DFT results

| crystal | space group | system | theory | remark | result | experiment |
|---|---|---|---|---|---|---|
| Lu-Ni compound LuNi₅ | P6/mmm, #191 | - | PBEsol | - | electronic DOS in a window of about ±0.2 eV centered on the Fermi energy 1.048 states/eV per atom; spin polarization ratio near the Fermi energy -19.01 %; maximum atom-resolved spin moment 0.316 μB | - |
| Mn-Co-Ni compound MnCoNi₆ | C2/m, #12 | biaxial ε_∥ = -1%, (001) plane | PBE | - | electronic DOS in a window of about ±0.2 eV centered on the Fermi energy 1.308 states/eV per atom; spin polarization ratio near the Fermi energy -62.02 %; maximum atom-resolved spin moment 3.241 μB; ΔE vs. the undeformed cell 2.112 meV per atom; mean in-plane stress σ_∥ (positive = tensile) -3.093 GPa | - |
| Re2SSe2Te | P3m1 | - | LDA | - | electronic DOS in a window of about ±0.2 eV centered on the Fermi energy 0.793 states/eV per atom; maximum atom-resolved spin moment 0.000 μB | - |
| ZrVWC2 | R3m | - | TPSS | - | electronic DOS in a window of about ±0.2 eV centered on the Fermi energy 0.329 states/eV per atom | - |
| Sr₄Al₂PN | Amm2, #38 | - | r²SCAN | - | electronic DOS in a window of about ±0.2 eV centered on the Fermi energy 0.386 states/eV per atom | - |
| Cs2AuAlI6 | P4/mmm | - | PBE | doubtful | electronic DOS in a window of about ±0.2 eV centered on the Fermi energy 0.097 states/eV per atom | - |
| manganese tin carbide (Mn₃SnC) | Pm3̄m, #221 | biaxial ε_∥ = +1%, (001) plane | LDA | - | electronic DOS in a window of about ±0.2 eV centered on the Fermi energy 0.858 states/eV per atom; spin polarization ratio near the Fermi energy -34.62 %; maximum atom-resolved spin moment 1.030 μB | unstrained Mn3SnC (cubic antiperovskite, Pm-3m): ordered moment 2.4 μB (powder, for Mn, neutron diffraction) |
| NiAs-type MoN | P6₃/mmc, #194 | uniaxial ε_[112̄0] = +3%, ε_⊥ = 0 | PBEsol | - | electronic DOS in a window of about ±0.2 eV centered on the Fermi energy 0.482 states/eV per atom; mean Fermi velocity ⟨v_F⟩ 6.714 10⁵ m/s; uniaxial stress (tension positive) 16.98 GPa | - |